Simulation summary

[rMS-RPBEl] manganese antimonate (P-31m): net moment = 0.56 μB per atom [experiment: saturation moment per atom = 0.5444 μB (powder, in a saturating field, 2.4 K, pulsed-field magnetisation up to 25 T)]
[DFT-r2SCAN] CrGa2S4 (P-3m1): net moment = 0.56 μB per atom
[TM] Co3PtAl4 (R3): net moment = 0.23 μB per atom
[r²SCAN+D3(BJ)-ATM] titanium aluminide (Fd-3m): net moment = 0.71 μB per atom
[DFT-HSE06] AuCrO2 (R-3m) (remark: not the ground state): net moment = 0.75 μB per atom
[DFT-HSE06] iron tetranitride (P-1), -1% biaxial strain in the (001) plane: net moment = 0.00 μB per atom
[DFT-r2SCAN] Ti2PdCu (P4/mmm), on the lattice of Sc2PdCu: net moment = 0.53 μB per atom
[DFT-r2SCAN] TiWCrC3 (P3m1): net moment = 0.37 μB per atom
[DFT-PBEsol] La2FeAlO6 (I4/m), +3% biaxial strain in the (001) plane, other dimensions held (remark: not the ground state; doubtful: two programs disagree under PBEsol): net moment = 0.50 μB per atom
[r²SCAN+rVV10] PdPt5Fe2 (I4/mmm) (remark: not the ground state): net moment = 1.17 μB per atom
[DFT (LDA)] Ca2Mn4PbGe3 (Amm2), on the lattice of Ba2Mn4PbGe3: net moment = 0.86 μB per atom
[r²SCAN+rVV10] BaReF6 (R-3): net moment = 0.38 μB per atom